First-principles data

## rock salt Al0.75Sc0.25N with Gd on 12.5% of the cation sites, stress-free, one quasi-random Al30Sc12Gd6N48 cell
HSE06 on r²SCAN+rVV10 geometries results
remark: this method missed its lab check; 4f levels left out
computed bandgap (counting any defect levels): 2.04 eV

## Nb(110) with 7.3×10¹⁴ cm⁻² F adsorbed on the terrace, etch step *NbOF + *F → NbOF2(g) (the Nb is an adatom, and takes F from the terrace), 1.23 nm² supercell
RPBE//r²SCAN+rVV10 results
remark: not checked against measurements
surface reaction energy before product desorption: 0.36 eV

## a Si dangling bond (backed by three O) with added S near the interface of SiO2 on Si(001), 3.1 Å into the amorphous SiO2 from interface 1
HISS results
remark: one site in one model; a lower structure may be missing; the same calculation in HSE06 missed its lab check
(0/-1) charge transition level above the Si VBM: 0.39 eV

## Li₂Pt (P6/mmm, No. 191)
GGA-PBEsol results
remark: the lattice has imaginary phonons at 295 K in one or more functionals
length of lattice vector a: 4.154 angstrom
cell length c: 2.6433 angstrom
expt.: a = 4.186, c = 2.661 Å (diffraction)

## a-InGaZnO (In:Ga:Zn = 4:2:3), Zn atom (bonded to 5 O; 3.43 Å from the defect) at an O vacancy (charge +2; the missing O was bonded to 2 In, 1 Ga and 1 Zn; nearest metals Ga at 2.0 Å, In at 2.1 Å, In at 2.5 Å, Zn at 2.6 Å and Zn at 3.2 Å)
r²SCAN results
remark: not checked against measurements; a learned potential made the glass; without the cell's charged background, about 0.2 eV higher per unit of positive charge; with the core hole its sign may differ
Zn 1s binding energy shift without final-state effects, relative to the Zn average in the defect-free film: -0.03 eV
ΔEB(Zn 1s, initial state) with respect to the same site in the defect-free cell: 0.10 eV

## an O vacancy in amorphous In-Ga-Zn oxide (In:Ga:Zn = 2:1:2), 161-atom sample no. 3, Fermi level at the conduction band minimum, against ½O2
HISS results
remark: a learned potential made the glass; not checked against measurements
site-minimum formation energy, charge +2: 2.94 eV
site-minimum formation energy, charge 0: 2.80 eV

## the gas-phase reaction GaH2(NEtMe) → GaH(NEtMe) + H
CCSD(T)//PBE0-D3(BJ) results
remark: not checked against measurements
bond dissociation enthalpy (BDE) at 298 K: 347.3 kJ/mol

## the gas-phase dissociative ionization e⁻ + SiHFBrI → SiHFI⁺ + Br + 2 e⁻
B2GP-PLYP-D3(BJ)//ωB97X-D3(BJ) results
remark: not checked against measurements
thermochemical threshold at 0 K: 11.62 eV

## LaIn₃ (Pm3̄m, No. 221), cell and coordinates from the r²SCAN meta-GGA
r²SCAN + Boltzmann transport with a constant mean free path results
remark: this method missed its lab check; the mean Hall coefficient's sign depends on the scattering that is assumed; the bands' parts of the mean Hall coefficient nearly cancel, so unequal scattering could change even its sign
ordinary Hall coefficient R0 in the weak-field limit at 295 K (negative for electron-like carriers): 0.314 ×10⁻¹⁰ m³/C

## the aqueous cleavage of the Ge-H bond of GeH(GeH3)2-H (a cluster model of germanium) by NH3, 3 further explicit waters, etchant at 1 mol/L, an alternative to the lowest path found, direct path with no adduct
ωB97M-V/C-PCM//B3LYP-D4 results
remark: this method missed its lab check; ωB97M-V's barriers for Ge and SiGe are far above those from measured etch rates
largest free energy barrier at 25 °C measured from the reactants or any preceding minimum: 195.5 kJ/mol

## a-In-Zn-O (cation ratio In:Zn = 1:3), Zn atom (bonded to 4 O; 3.16 Å from the defect) at an O vacancy (charge +2; the missing O was bonded to 2 In and 2 Zn; nearest metals In at 2.1 Å, Zn at 2.6 Å, Zn at 2.6 Å, In at 2.7 Å and Zn at 3.2 Å)
r²SCAN results
remark: not checked against measurements; a learned potential made the glass; includes a lasting rearrangement of the glass; without the cell's charged background, about 0.2 eV higher per unit of positive charge; with the core hole its sign may differ
Zn 1s binding energy shift without final-state effects, relative to the Zn average in the defect-free film: -0.32 eV
ΔEB(Zn 1s, initial state) with respect to the same site in the defect-free cell: -0.29 eV

## NbAs (I4₁md, No. 109), free-standing (001) slab, 0.59 nm thick,, at 300 K, transport along the less conducting in-plane <100> axis, 4 atomic planes, top and bottom surfaces differ, upper one terminated by Nb
RPBE on rescaled r²SCAN geometries results
remark: not checked against measurements
ballistic conductance per unit width: 2.76 G₀/nm
G_ballistic/A: 0.360 ×10¹⁵ S/m²
conductance per unit cross section relative to bulk in the ballistic limit: 6.73
σ/σ_bulk in the constant relaxation time approximation with τ = τ_bulk: 3.91
G↑/(G↑ + G↓) in the ballistic limit (↑ = majority spin): 55 %

## the gas-phase ion-pair formation e⁻ + ZnMe(OEt) → ZnMe⁻ + OEt⁺ (rearranged) + e⁻
B2GP-PLYP-D3(BJ)//ωB97X-D3(BJ) results
remark: not checked against measurements
thermochemical threshold at 0 K: 9.26 eV

## AlBrI2 adsorbed on Al-terminated Al3Ti(110)
optB88-vdW//rev-vdW-DF2 results
remark: the same calculation in rev-vdW-DF2 missed its lab check
Ead (negative = bound): -2.32 eV
ΔE_form (ref. Al(s), HBr(g), HI(g), H₂(g)): -5.37 eV

## aqueous cleavage of the Ga-O bond of Ga(OH)2(H2O)-OGa(OH)2(H2O) (a cluster model of Ga2O3) by oxalic acid, 3 additional explicit water molecules, 1 M etchant, pathway in which the metal first binds the incoming group
ωB97M-V/SMD//B3LYP-D4 results
remark: this method missed its lab check; the metal has fewer neighbors than in many solids, so may react far more easily than its film; the metal may hold too few waters; ωB97M-V's barriers on metals are below measured ones; forms with a further bridge, which can be much lower, were left out
largest free energy barrier at 25 °C measured from the reactants or any preceding minimum: 60.6 kJ/mol
log10 of the Eyring rate constant per bond (s⁻¹) at 25 °C and 1 M etchant: 2.2

## pristine Cu(111), reaction MoO2Cl2 → MoO2Cl* + Cl*, 0.88 nm² supercell, gas pressure 10 Pa
transition-state theory on optB88-vdW//r²SCAN+rVV10 results
remark: r2SCAN+rVV10 missed its lab check on sticking probabilities; the product can fall back, so it assumes a further step that takes 1 s
base-10 logarithm of the per-site net rate in s⁻¹ at 150 °C, assuming no competing reactions: 1.3
base-10 logarithm of the per-site net rate in s⁻¹ at 250 °C, assuming no competing reactions: -1.5
base-10 logarithm of the per-site net rate in s⁻¹ at 350 °C, assuming no competing reactions: -3.3
base-10 logarithm of the per-site net rate in s⁻¹ at 450 °C, assuming no competing reactions: -4.6